First-principles data

At the HSE06 level, Al1 Fe2 Zr2 (Immm, #71) shows an incompressibility of 158 GPa.

According to PBEsol, As1 K1 Li1 Na1 S4 (I-4, #82) has an incompressibility of 26 GPa.

At the HSE06 level, Al1 Pt6 Ta1 (P4/mmm, #123) shows an incompressibility of 263 GPa.

At the rVV10 level, Nb2 Pd1 Se6 (C2/m, #12) shows an incompressibility of 41 GPa.

At the PBEsol level, C4 Nb1 Ti2 W1 (P4mm, #99) shows an incompressibility of 310 GPa.

According to HSE06, ordered LaSn1.5Si0.5Sb (Fmmm, #69) has an incompressibility of 62 GPa.

According to PET-OMat-S (machine-learned potential), In2Ga3As3Sb2 (R3m) has an incompressibility of 46 GPa.

At the rVV10 level, PtSeSO8 (Cm) (remark: doubtful: it relaxed to a cell whose proportions differ from the given one's by over 8%) shows an incompressibility of 21 GPa.

At the PET-OMat-S (machine-learned potential) level, Ga1 N1 Ti2 (R-3m, #166) shows an incompressibility of 141 GPa. In the lab, Ga1 N1 Ti2 (P63/mmc) shows a bulk modulus of 189 GPa (powder, synchrotron XRD in a diamond anvil cell to 50 GPa).

According to PET-OMat-S (machine-learned potential), As3 Bi1 Ca2 Sr2 Zn2 (Cm, #8) has an incompressibility of 40 GPa.

At the PBEsol level, Cs2KTl3I6 (Cm) shows an incompressibility of 13 GPa.

According to PBEsol, ZnScSe2 (P4/mmm) has an incompressibility of 80 GPa.

At the PET-OMat-S (machine-learned potential) level, Al6 As5 Sb1 (P-4m2, #115) shows an incompressibility of 64 GPa.

At the PET-OMAD-S (machine-learned potential) level, ordered Cu2GeSe0.5S0.5Te2 (Cm, #8) shows an incompressibility of 60 GPa.

According to PET-OMat-S (machine-learned potential), NbZnPt2 (P4/mmm) has an incompressibility of 214 GPa.

At the PET-OMat-S (machine-learned potential) level, Al4 Au1 Ca1 Ge2 (R-3m, #166) shows an incompressibility of 70 GPa.

According to MACE-MPA-0 (machine-learned potential), YLuO4 (C2/m) has an incompressibility of 159 GPa.

At the PBEsol level, Ba5 Bi2 O1 Te1 (P4/mmm, #123) shows an incompressibility of 34 GPa.

According to SevenNet-l3i5 (machine-learned potential), F1 Nb1 O4 Zr1 (P2221, #17) has an incompressibility of 131 GPa.

According to PBEsol, B1 Ga1 In4 P6 (C222, #21) has an incompressibility of 79 GPa.

At the PBEsol level, Pb2CdS3 (P-3m1) shows an incompressibility of 67 GPa.

According to PBEsol, ordered CoPSe0.25S0.75 (R3, #146) has an incompressibility of 172 GPa.

According to PBEsol, Mo2PtNi (Pmmm) has an incompressibility of 281 GPa.

According to BEEF-vdW, ordered In0.75Al0.25As0.5Sb0.5 (Cmm2, #35) has an incompressibility of 42 GPa.